formula & space group & system & method & remark & result & experimental value \\
\hline
Zr2Pt3Se10 & C2/m & sheet, 1 layer & HSE06+D3(BJ) & - & calculated band gap 1.34 eV & - \\
TiS2 & - & Cl-for-S substitution (ClS) in a sheet, 1 in 24 & r2SCAN & - & work function 5.64 eV & - \\
MnFe7 & I4/mmm & - & HSE06 & - & calculated band gap 0.00 eV & - \\
RuFe2Al3(110) & P4/mmm & 4.1 Å film & PBEsol & - & magnetic moment 0.71 μB/atom & - \\
Ti5Sb3 & I4/mcm & - & LDA & - & density of states within about 0.4 eV of the Fermi level 1.039 states/eV per atom & - \\
RbCrI3(100) & C2/m & 6.8 Å film & r2SCAN & doubtful: the cell's symmetry or starting geometry may have kept it from a lower structure & mean distance to the nearest neighbour 3.025 Å; distance between the film's outermost nuclei 4.232 Å; shortest distance between two atoms 2.771 Å & - \\
Al6N5As & R3 & Er-for-Al substitution (ErAl) (site 2 of 4), 1 in 12 & mTASK & - & net spin moment of the cell 3 μB; largest spin moment on one atom 2.841 μB & - \\
Li3NbO4(100) & I4/mmm & 6.1 Å film & HSE06 & - & calculated band gap 3.28 eV & - \\
TaCoTe2 & P2_1/c & - & r2SCAN+D3(BJ) & - & formation energy -0.30 eV/atom & - \\
Cd4BeSTe4 & Cm & - & PBEsol & - & volume 29.7 Å³/atom & - \\
Nb4Mo(110) & I4/m & 15.4 Å film & r2SCAN & - & work function 3.67 eV & - \\
Ta3V2C5 & C2/m & - & PBEsol & - & elastic Debye temperature 662.3 K & - \\
BaNb5O8 & P4/m & neutral Nb vacancy (5-fold site), 28-atom cell & r2SCAN & - & mean outward shift of the defect site's first shell of neighbours 0.108 Å; largest shift of a host atom 0.218 Å & - \\
Au4Al(101) & I4/m & 11.6 Å film & r2SCAN & - & surface energy 1.09 J/m2 & - \\
AgCu7 & P4/mmm & (110) surface, 5.5 Å film & HSE06 & doubtful: it includes the strain energy of another functional's geometry & surface energy 1.24 J/m2 & - \\
Mg12Zn2InGa3 & P-6 & - & SevenNet-0 (machine-learned potential) & - & formation energy -0.10 eV/atom & - \\
In8PAs7 & Pmm2 & Se-for-As substitution (SeAs) (site 5 of 5), 1 in 14 & HSE06 & - & calculated widest gap near the Fermi level 0.353 eV; calculated gap between filled and empty levels 0.000 eV & - \\
BaSrNiF6 & P3m1 & - & PET-OMat-S (machine-learned potential) & - & highest zone-centre vibration of the computed cell 448.9 cm⁻¹ & - \\
Bi2Sb4SeTe8 & Cm & - & PBEsol+D3 & doubtful & hole mass (harmonic mean over directions) 0.169 m_e & - \\
ZrTeS4 & P2/m & sheet, 4 layers & HSE06+D3 & - & cleavage energy 0.25 J/m2 & - \\
Fr2NiCl6(110) & Fm-3m & 14.5 Å film & PBEsol & - & surface energy 0.11 J/m2 & - \\
β-Si3N4 & P63/m & Pd substituting for Si, 1 in 18 & PBEsol & - & substitution energy 8.52 eV & - \\
CrSbSe3 & Pnma & Ti-for-Cr substitution (TiCr), 1 in 8 & HSE06 & doubtful & calculated widest gap near the Fermi level 1.120 eV & undoped CrSbSe3 (Pnma): band gap 0.7 eV (polycrystal, resistivity against temperature) \\
Sr5CaZn6 & C2/m & La substituting for Sr (site 3 of 3), 1 in 15 & r2SCAN+SOC & doubtful: it includes the strain energy of another functional's geometry & substitution energy -0.48 eV & - \\
Li3As & P6_3/mmc & neutral Li self-interstitial (Li(i)), 24-atom cell & TPSS & doubtful & net spin moment of the cell 0.259 μB; largest spin moment on one atom 0.005 μB & - \\
Pb4STe2Se & C2/m & - & HSE06 & - & calculated band gap 0.98 eV & - \\
Ta13W3 & Amm2 & neutral W vacancy (next to 7 Ta and 1 W), 32-atom cell, W-rich & MACE-MPA-0 (machine-learned potential) & - & formation energy 3.21 eV & - \\
CdHgSeTe & P-4m2 & I substituting for Te (next to 4 Hg), 1 in 8 & HSE06 & - & substitution energy 0.45 eV & - \\
Ti2MnTe6 & P-3m1 & neutral Mn self-interstitial (Mn(i)), 36-atom cell, from the pure elements & BEEF-vdW & doubtful: it includes the strain energy of another functional's geometry & formation energy 0.12 eV & - \\
CsClF6 & R-3 & (11-20) surface, 7.9 Å film & r2SCAN+SOC & doubtful: it includes the strain energy of another functional's geometry & surface energy 0.08 J/m2 & - \\
AuAgIn4 & P4/mmm & - & r2SCAN+SOC & - & volume 23.7 Å³/atom & - \\
MgTlO6I & P312 & - & SevenNet-0 (machine-learned potential) & - & shear modulus (Hill average) 41.95 GPa; Young's modulus (Hill average) 110.0 GPa; elastic constant C11 179.9 GPa; elastic constant C12 85.21 GPa; elastic constant C13 59.99 GPa; elastic constant C33 124.7 GPa & - \\